Computed values

1. scandium aluminum gallium nitride Sc3AlGaN5 [Imm2, #44], biaxially strained by +2.25% in the (010) plane, cell otherwise fixed: r2SCAN calculated Eg^dir 1.469 eV
2. lanthanum lutetium oxide LaLuO3 [P3m1, #156]: HSE03 calculated Eg^dir 5.799 eV [observed: LaLuO3 (perovskite, Pnma): optical gap = 5.6 eV]
3. MgGeN2 [P3m1], +1.6% biaxial strain in the (0001) plane: PBE (remark: doubtful: the gap is so narrow that the bands may be crossed or inverted) calculated Eg^dir 0.090 eV [observed: MgGeN2 (Pna21): band gap = 4.28 eV (film, optical transmittance)]
4. Sn2GeSiN4 [Pmc2_1, #26]: HSE06@PBE calculated Eg^dir 1.696 eV
5. MoSSe, nanosheet, biaxial in-plane strain ε = -2%: r2SCAN calculated Eg^dir 1.770 eV
6. cesium rubidium bromide Cs2RbBr3 [I4/mmm, #139], in the Cs2RbCl3 lattice: PBEsol calculated Eg^dir 4.722 eV
7. Ge2Sc2Te5 [P-3m1, #164], (0001) in-plane biaxial strain of -1%: rev-vdW-DF2 calculated Eg^dir 0.771 eV
8. MgGeO2 [P4mm, #99], 3 GPa: GLLB-SC calculated Eg^dir 3.248 eV
9. zinc indium aluminum oxide ZnInAlO4 [R3m, #160]: r2SCAN calculated Eg^dir 2.417 eV
10. Ti3SiO8 [Cmmm, #65], [010], [100] shear strain component = +1.2%: RPBE calculated Eg^dir 1.530 eV
11. cadmium tin oxide CdSnO2 [P4mm, #99]: vdW-DF-C09 (remark: doubtful: it relaxed to a cell whose proportions differ from the given one's by over 8%) calculated Eg^dir 1.211 eV
12. zinc-blende CuCl [F-43m, #216], (110) in-plane biaxial strain of +0.75%: HSE06 calculated Eg^dir 2.320 eV [observed: unstrained CuCl (zincblende, F-43m): band gap = 3.4 eV]